Computed values

When MgAlInSiO6 in No. 146 is calculated with mBJ (remark: doubtful), the harmonic mean of the directional hole effective masses is 2.721 m0.

When V3Mo3Ge2 in Pmm2 is calculated with DFT (r2SCAN), the atomic volume is 14.2 Å^3/atom.

When NaGaTe2 in P-4m2 is calculated with WC, the calculated direct gap E_g,dir is 0.373 eV.

When W3Au in Pm-3n (+0.8% uniaxial strain along [111]) is calculated with SevenNet-l3i5 (machine-learned potential), the atomic volume is 16.6 Å^3/atom.

We ran DFT-PBEsol on ordered Ga0.5Al0.5P in No. 8 (remark: doubtful) and found that its effective mass of electrons is 0.31 m0.

When 2H-strontium nickelate (at 9 GPa) is calculated with evGW@r²SCAN, the onset energy of strong light absorption (abs. coeff. 10/μm) is 4.436 eV, the reflectance at 589 nm is 16.97 %, the refractive index n (λ = 589 nm) is 2.401, the imaginary part of the refractive index at 589 nm is 0.000, the refractive index n (λ = 193 nm) is 1.292 and the imaginary part of the refractive index at 193 nm is 1.640.

When ZrRuFeSn in No. 216 is calculated with WC, the DOS within ~0.2 eV of E_F is 0.188 states/eV per atom and the average band velocity magnitude at E_F is 2.043 10⁵ m/s.

When PdGaSn in No. 160 is calculated with DFT-PBEsol, the DOS within ~0.2 eV of E_F is 0.386 states/eV per atom and the average band velocity magnitude at E_F is 7.561 10⁵ m/s.

We ran DFT (r2SCAN) on Ga4Al2P3As3 in No. 6 (+1.2% uniaxial strain along [100]) and found that its longest As–neighbour distance in the first coordination sphere is 2.460 Å and its average lateral strain is -0.274 %.

When ordered Hf0.5Ti1.5N in No. 74 (on the lattice of Ti3VN2) is calculated with v2-sregTM, the DOS within ~0.4 eV of E_F is 0.436 states/eV per atom.

When ZnMoO3 in No. 161 is calculated with DFT-PBEsol, the DOS within ~0.2 eV of E_F is 0.537 states/eV per atom.

When InB4P3Sb2 in R3m is calculated with rev-vdW-DF2, the atomic volume is 16.8 Å^3/atom.

Measurements on Xe (P63/mmc) find a = 4.34 Å (film, 26 K). Measurements on Xe (fcc, Fm-3m) find a density of 3.78 g/cm³ (4 K). When xenon in No. 194 is calculated with HSE06+D3, the unit-cell parameter a is 4.663 Å, the length of lattice vector c is 7.626 Å, the density ρ is 3.037 g/cm^3 and the mean nearest-neighbour distance is 4.663 Å.

We ran DFT-PBEsol on L12 TiPd3 in No. 221 and found that its DOS within ~0.2 eV of E_F is 0.563 states/eV per atom and its average band velocity magnitude at E_F is 2.064 10⁵ m/s.

When Sc2Au2Zn3 in No. 12 (+2.4% biaxial strain in the (100) plane, other dimensions held) is calculated with DFT (r2SCAN), the DOS within ~0.2 eV of E_F is 0.484 states/eV per atom, the elastic strain energy is 13.76 meV atom⁻¹ and the mean in-plane stress σ_∥ (positive = tensile) is 5.111 GPa.

We ran r²SCAN+rVV10 on Sr2ZrPbO6 in No. 14 and found that its calculated direct gap E_g,dir is 2.906 eV.

When SnV2S6 in No. 12 (spins ferromagnetic) is calculated with rev-vdW-DF2, the electron spin polarization in an energy window around E_F is 6.18 % and the largest atomic spin magnetic moment is 0.421 Bohr magnetons.

We ran DFT-PBEsol on Mn3Au4In in No. 139 (remark: not the ground state) and found that its magnetization M is 1.51 Bohr magnetons per atom.

When Li2Ba2BiSb in No. 74 (+1% biaxial strain in the (001) plane) is calculated with DFT (r2SCAN), the atomic volume is 32.3 Å^3/atom.

We ran DFT-PBEsol on ScHf2Fe9 in No. 166 (-4.5% uniaxial strain along [0001]) and found that its unit-cell parameter a is 4.864 Å, its length of lattice vector c is 22.30 Å, its density ρ is 9.865 g/cm^3, its mean nearest-neighbour distance is 2.440 Å, its min. Hf–1NN distance is 2.752 Å and its longest Hf–neighbour distance in the first coordination sphere is 3.152 Å.

We ran DFT (r2SCAN) on strontium metaniobate in No. 162 (-0.8% biaxial strain in the (0001) plane) (remark: doubtful) and found that its harmonic mean of the directional hole effective masses is 3.796 m0.

Experiment gives unstrained N2 (solid) a density of 1.03 g/cm³. When N in P-1 (+1.5% uniaxial strain along [010]) is calculated with rev-vdW-DF2, the unit-cell parameter a is 3.920 Å, the unit-cell parameter b is 4.006 Å, the length of lattice vector c is 5.219 Å, the density ρ is 1.135 g/cm^3, the mean nearest-neighbour distance is 1.111 Å and the min. N–1NN distance is 1.111 Å.

We ran BLYP on Mg4Au3Ga in No. 166 and found that its DOS within ~0.2 eV of E_F is 0.301 states/eV per atom.

We ran DFT (r2SCAN) on Hf3Zr3GeSi2 in No. 189 (+1% biaxial strain in the (11-20) plane) and found that its atomic volume is 19.8 Å^3/atom.